Within DFT-r2SCAN, a hexagonal AuAl(0001) slab (space group P6$_{3}$/mcm) (4.8 Å slab) is found to have a calculated band gap of 0.00 eV. Measurements on bulk AuAl (phase not stated) find a band gap of 0 eV (metallic, no gap).

a rhombohedral SnGe$_{4}$SSe$_{4}$(11$\bar{2}$0) slab (space group R3m) (5.9 Å slab) was studied in HISS, where its calculated band gap equals 1.38 eV.

monoclinic Ag$_{2}$In$_{2}$SeTe$_{3}$ (space group C2) was studied in AM05 (remark: doubtful: the gap is so narrow that the bands may be crossed or inverted), where its calculated band gap equals 0.11 eV.

a tetragonal Ag$_{2}$ZnSiO$_{4}$(100) slab (space group I$\bar{4}$) (9.9 Å slab) was studied in DFT (LDA), where its calculated band gap equals 0.79 eV.

Within HSE06+D3(BJ), monoclinic Mn$_{2}$CoO$_{6}$ (space group C2/m) (remark: not the ground state) is found to have a calculated band gap of 2.58 eV.

NaSbS2 (space group C2/m) was studied in DFT-HSE06, where its calculated band gap equals 1.55 eV. Measurements on NaSbS2 (monoclinic, C2/c) find a band gap of 1.73 eV (powder, 300 K, UV-Vis diffuse reflectance).

Within DFT (LDA), trigonal CdZn$_{3}$Se$_{3}$Te (space group P3m1) is found to have a calculated band gap of 0.00 eV.

monoclinic HPbOI (space group C2/m) was studied in DFT-HSE06, where its calculated band gap equals 3.01 eV.